Simulation summary

* HLi [Fm3̄m]: PBE+D3 bulk modulus B 41 GPa [experiment: bulk modulus 32.5 GPa (polycrystal, 298 K, 7Li isotope, adiabatic, ultrasound)]
* defect chalcopyrite Ga₂HgS₄, single point on the r2SCAN geometry: QSGW computed direct band gap 3.44 eV [experiment: smallest direct gap 2.84 eV]
* AlNi₂Ta [Fm3̄m]: BLYP lattice constant a 6.054 Å [experiment: a = 5.96 Å]
* hcp Dy [P63/mmc]: revPBE+D3 (remark: 4f moments left out) net magnetic moment μ 0.0 μB/atom [experiment: saturation moment per atom 10.2 μB (extrapolated to 0 K)]
* delta-AuSn [P6₃/mmc]: rVV10 formation energy -0.2 eV per atom [experiment: formation enthalpy -30.5 kJ/mol (at 273 K, by metal solution calorimetry)]
* B₂Ni₃O₆ [Pnnm]: HSEsol spin moment of nickel 1.71 μB
* C₂CeNi [Amm2]: r2SCAN, Reuss's bound, as under hydrostatic pressure bulk modulus B 135 GPa
* hexagonal B₂Re: PBE+D3 bulk modulus B 355 GPa [experiment: bulk modulus 383 GPa (hexagonal B2Re type, 295 K, resonant ultrasound spectroscopy)]
* Li₃N [P6/mmm]: r²SCAN lattice constant a 3.613 Å, unit-cell parameter c 3.861 Å [experiment: a = 3.648, c = 3.875 Å (α)]
* CaZn2P2 [P-3m1]: rev-vdW-DF2 formation energy -0.7 eV per atom
* Cu₁₂S₁₃Sb₄ tetrahedrite: BLYP isotropic shear modulus 14.3 GPa, E (polycrystalline average) 38.9 GPa, aggregate Poisson's ratio 0.361, c11 66.5 GPa, c12 36.6 GPa, c13 36.6 GPa [experiment: Young's modulus 34 GPa (tetrahedrite, synthetic), Poisson's ratio 0.34 (tetrahedrite)]
* AsCs₃Nb₂Se₁₁ [Cc], after r2SCAN+rVV10 structural relaxation: DD-r2SCANH with spin-orbit coupling computed band gap E_g 2.3 eV